Simulation summary

Crystal; Symmetry; Case; Functional; Remark; Result; lab value
WTaS3Se; P3m1; neutral S-on-W antisite, 24-atom cell; r2SCAN+D3(BJ); -; density of states within about 0.4 eV of the Fermi energy 0.476 states/eV per atom; -
C54 TiSi2; Fddd; (001) surface, 10.7 Å film; PBE+rVV10L; doubtful: it includes the strain energy of another functional's geometry; γ_surf 2.2 J/m2; -
ordered LiTa0.5Nb0.5O3; Amm2, #38; (010) slab, slab thickness = 6.6 Å; PBE; -; valence band maximum below the vacuum level 7.8 eV; -
TaSe2; P63/mmc, #194; free-standing 2D crystal, 5 layers thick; r2SCAN+D3(BJ)-ATM+SOC; -; workfunction 5.5 eV; TaSe2 (P63/mmc): work function = 5.5 eV (film, 4 layers, in-situ ultraviolet photoemission)
ordered In0.2Ga0.8As; I-4, #82; (100) slab, slab thickness = 13.7 Å; PBEsol; -; "avg. NN distance r_NN 2.504 Å; film thickness measured between the outermost atomic centers 12.69 Å; closest atom–atom distance 2.436 Å"; -
Pt2GeSi; P21/m; -; PBE; -; lowest ω_opt(Γ) (< 0 if imaginary) 32.50 cm⁻¹; -
Ca2TiNbO6; P4/mmm, #123; -; r²SCAN; -; density of states within about 0.4 eV of the Fermi energy 0.204 states/eV per atom; -
CoPtNi; P3m1, #156; -; r²SCAN; -; "density of states within about 0.4 eV of the Fermi energy 0.987 states/eV per atom; spin polarization around the Fermi energy -69.62 %; maximum atom-resolved spin moment 2.130 μ_B"; -
CoCu; P63/mmc, #194; (10-10) slab, slab thickness = 6.4 Å; MEAM (force field); -; γ_surf 1.6 J/m2; -
PdIrGe; Pm, #6; -; PET-OMat-S (machine-learned potential); -; bulk modulus B 180 GPa; -
TiPS3; R-3, #148; free-standing 2D crystal, 3 layers thick; PBE+D3(BJ); -; cleavage energy E_cl 0.4 J/m2; -
YTaO4; P21/c, #14; -; PBEsol; -; "volumetric mass density 7.113 g/cm3; avg. NN distance r_NN 2.011 Å; length of lattice vector a 5.832 Å; length of lattice vector b 4.949 Å; c-axis length 5.760 Å; β (conventional cell) 110.4 °"; YTaO4 (phase not stated): density = 7.5 g/cm³ (Nb-activated phosphor)
Ga3AlP4; Amm2; Sn substituting for Ga (site 2 of 2), 1 in 12; PBE; -; "length of lattice vector a 3.958 Å; length of lattice vector b 7.818 Å; c-axis length 11.01 Å; mean dopant-site bond length (CN = 4) 2.570 Å; ΔV/V (per-atom volumes) 1.961 %"; -
ordered Cd1.5Hg1.5Zn2BeS6; Cm, #8; -; PET-OMat-S+D3(BJ) (machine-learned potential); -; "Voigt–Reuss–Hill shear modulus 22.58 GPa; polycrystalline Young's modulus (Hill) 60.80 GPa; Γ-point frequency of the computational cell's topmost phonon branch 533.8 cm⁻¹; mixing energy relative to CdHgZn2S4 and CdHgBe2S4 in the P3m1 structure -4.326 meV atom⁻¹; polycrystalline Poisson's ratio ν (Hill average) 0.346; aggregate compressional wave velocity V_P 4.284 km s⁻¹"; -
ordered In0.2Ga0.8P; Imm2, #44; (100) slab, slab thickness = 5.9 Å; HSE06@PBE; -; computed E_g (direct) 1.403 eV; -
TaWSe4; P-6m2, #187; (0001) biaxial strain, ε_∥ = +0.5%; r2SCAN+rVV10; -; density of states within about 0.4 eV of the Fermi energy 0.338 states/eV per atom; -